Computed values

compound & space group & system & theory & remark & result & measured \\
\hline
hexagonal Na3Sb & - & - & BLYP+D3(BJ) & - & average electron effective mass 0.10 m_0 & - \\
Ti-Ga compound Ti2Ga & P6_3/mmc, No. 194 & (0001) biaxial strain, ε = -4.5% & GGA-PBEsol & - & unit-cell edge length a 4.274 Å; c-axis lattice parameter 5.531 Å; calculated density 6.282 g/cm³; mean NN distance 2.567 Å; minimum first-shell distance around Ti 2.467 Å; maximum first-shell Ti–neighbour separation r_max 2.828 Å & unstrained Ti2Ga (NiAs type, P63/mmc): a = 4.51 Å \\
nickel boride NiB & Cmcm, No. 63 & (001) biaxial strain, ε = +2% & GGA-PBEsol & - & intrinsic resistivity at 300 K 10.8 uOhm cm & unstrained NiB (Cmcm): resistivity = 50 μΩ cm (295 K) \\
Sn2GeSi & P-4m2, No. 115 & (001) biaxial strain, ε = +1.2% & r²SCAN & - & elastic strain energy 2.391 meV/atom; direction-averaged in-plane stress σip (positive for tension) 1.200 GPa & - \\
2H-SnS2 & P-3m1, No. 164 & (0001) biaxial strain, ε = -1% & r2SCAN+D3(BJ) & - & average electron effective mass 0.42 m_0 & - \\
Zn2STe & P3m1, No. 156 & (0001) biaxial strain, ε = +3% & GGA-PBEsol & - & unit-cell edge length a 4.157 Å; c-axis lattice parameter 6.531 Å; calculated density 4.934 g/cm³; mean NN distance 2.426 Å; minimum first-shell distance around Te 2.594 Å; maximum first-shell Te–neighbour separation r_max 2.634 Å & - \\
rock-salt TiC & - & at 6 gigapascals & r²SCAN & - & average DOS within approximately ±0.2 eV of the Fermi level 0.129 states/eV per atom; Drude plasma energy ħω_p averaged over directions 3.831 eV; bulk resistivity × MFP, directional mean 23.23 10⁻¹⁶ Ω m² & - \\
wurtzite CuI & P6_3mc, No. 186 & - & revTPSS & - & theoretical bandgap 1.49 eV & CuI (γ, F-43m): band gap = 3.1 eV (direct) \\
titanium indium boride Ti2InB & P6_3/mmc, No. 194 & keeping the Ti2InC lattice & GGA-PBE & - & average DOS within approximately ±0.2 eV of the Fermi level 0.580 states/eV per atom & - \\
tantalum gallium nitride TaGaN2 & P3m1, No. 156 & - & GGA-PBEsol & - & atomic volume 12.3 Å3/atom & - \\
zinc-blende CdTe & F-43m & -3% uniaxial strain along [111], other dimensions held & GGA-PBE & - & average electron effective mass 0.07 m_0 & unstrained CdTe (F-43m): electron mass = 0.11 m_e (298 K) \\
niobium carbide Nb2C & P-3m1, No. 164 & - & GGA-PBEsol & - & average DOS within approximately ±0.2 eV of the Fermi level 0.482 states/eV per atom; average Fermi velocity 3.048 10⁵ m/s; Drude plasma energy ħω_p averaged over directions 3.241 eV; free-carrier plasma energy in the ab plane 3.188 eV; bulk resistivity × MFP, directional mean 18.74 10⁻¹⁶ Ω m²; (ρλ)_ab 19.02 10⁻¹⁶ Ω m² & - \\
fcc Au & - & - & GGA-PBEsol & - & unit-cell edge length a 4.082 Å; calculated density 19.23 g/cm³; mean NN distance 2.886 Å; minimum first-shell distance around Au 2.886 Å; maximum first-shell Au–neighbour separation r_max 2.886 Å & a = 4.08 Å (fcc), density = 19.3 g/cm³ (native gold) \\
CsCl-type MgAu & - & - & r²SCAN & - & average DOS within approximately ±0.2 eV of the Fermi level 0.269 states/eV per atom; average Fermi velocity 14.05 10⁵ m/s; isotropic shear modulus μ (Hill approximation) 32.55 GPa; Young's modulus (Voigt–Reuss–Hill average) 87.36 GPa; C11 111.0 GPa; C12 82.71 GPa & - \\
C15 LaMg2 & - & - & PET-MAD-S 1.6 (machine-learned potential) & - & vL (polycrystal) 3.958 km s⁻¹; transverse acoustic velocity vT in polycrystalline form 2.287 km s⁻¹; Debye temperature (elastic) 248.9 K & - \\
half-Heusler TiCoSb & F-43m, No. 216 & at 8 gigapascals & B3LYP & - & theoretical bandgap 2.08 eV & - \\
vanadium carbide VC2 & P6/mmm, No. 191 & keeping the VB2 lattice & GGA-PBEsol & - & average DOS within approximately ±0.2 eV of the Fermi level 0.659 states/eV per atom; average Fermi velocity 5.499 10⁵ m/s; maximum local spin moment 0.000 Bohr magnetons; Drude plasma energy ħω_p averaged over directions 8.974 eV; free-carrier plasma energy in the ab plane 9.036 eV; intraband plasma frequency ωp (E ∥ c) 8.848 eV & - \\
wurtzite GaN & P6_3mc, No. 186 & (11-20) biaxial strain, ε = -0.8% & GGA-PBEsol & - & atomic volume 11.3 Å3/atom & unstrained GaN (P63mc): volume = 11.52 Å³/atom (diffraction) \\
B1 PbSe & - & - & LDA & - & atomic volume 27.5 Å3/atom & volume = 28.67 Å³/atom (298 K, diffraction) \\
Nb-Re compound NbRe2 & P-3m1, No. 164 & - & PET-OMAD-S (machine-learned potential) & - & bulk modulus K 291 GPa & - \\
magnesium mercury sulfide MgHgS2 & P-4m2, No. 115 & (001) biaxial strain, ε∥ = +2%, ε⊥ = 0 & HSE06@PBE & - & theoretical bandgap 2.02 eV & - \\
lanthanum scandium phosphide LaSc3P4 & Pm-3m, No. 221 & - & LDA & - & isotropic shear modulus μ (Hill approximation) 58.06 GPa; Young's modulus (Voigt–Reuss–Hill average) 144.4 GPa; maximum zone-centre phonon frequency ω_max of the modelled cell 372.2 cm-1; Poisson's ratio (Voigt–Reuss–Hill average) 0.244; vL (polycrystal) 6.436 km s⁻¹; transverse acoustic velocity vT in polycrystalline form 3.747 km s⁻¹ & - \\
B11 ZrAg & P4/nmm & - & GGA-PBEsol & - & intrinsic resistivity at 300 K 14.7 uOhm cm & - \\
hafnium vanadium nitride Hf2VN3 & P-3m1, No. 164 & - & GGA-PBE & doubtful: it includes the strain energy of another functional's geometry & enthalpy of formation -1.57 eV per atom & - \\
calcium zinc arsenide Ca2ZnAs2 & I4/mmm, No. 139 & - & PBEsol+D3 & - & enthalpy of formation -0.75 eV per atom & - \\
hexagonal NiSb & - & at 15 gigapascals & GGA-PBE & - & average DOS within approximately ±0.2 eV of the Fermi level 0.408 states/eV per atom & - \\
niobium ruthenium silicide NbRuSi & F-43m, No. 216 & - & r²SCAN & - & frequency of the lowest Γ-point optical mode (negative values denote imaginary frequencies) 188.8 cm-1 & - \\
TiGeO4 & Cmmm, No. 65 & - & GGA-PBEsol & - & bulk modulus K 227 GPa & - \\
vanadium boride VB2 & R-3m, No. 166 & keeping the MoB2 lattice & rev-vdW-DF2 & - & theoretical bandgap 0.00 eV & unstrained VB2 (P6/mmm): band gap = 0 eV (a metal, no gap) \\
potassium cadmium arsenide KCdAs & P4/nmm, No. 129 & - & GGA-PBEsol & - & enthalpy of formation -0.41 eV per atom & - \\
alpha-BeO & - & - & PBE+D3(BJ) & - & atomic volume 6.8 Å3/atom & volume = 6.90 Å³/atom (diffraction) \\
hexagonal ReB2 & - & - & GGA-PBE & - & atomic volume 9.2 Å3/atom & volume = 9.08 Å³/atom (diffraction) \\